Computed values

crystal	symmetry	case	theory	E_vac − EF [eV]	expt.
Al	-	(001) film, about 10 Å thick, with Ni for the outermost Al	DFT (LDA)	4.63	-
Ni	-	(0001) film, about 12 Å thick, with Cu for the outermost Ni	DFT (PBEsol)	5.06	-
3R-tantalum disulfide	R3m, rhombohedral	2D sheet, 3L	DFT (PBE)	6.05	TaS2 (P63/mmc): work function = 5.6 eV
tetragonal Ta₂NbC₃ (0 0 1) surface	I4/mmm, tetragonal	20.2 Å thick layer	DFT (PBEsol)	3.90	-
monoclinic ZrSnSe₄	C2/m, monoclinic	2D sheet, 2L	r2SCAN+rVV10	6.14	-
LiOH	-	neutral Li vacancy in a sheet, 24-atom cell	SCAN	5.15	-
hexagonal In₂Bi (11-20) surface	P6₃/mmc, hexagonal	11.0 Å thick layer	DFT (PBE)	3.98	-
MnP-type nickel monosilicide (0 0 1) surface	Pnma, orthorhombic	13.8 Å thick layer	DFT (PBE)	4.52	NiSi (Pnma): work function = 4.84 eV (approximate value)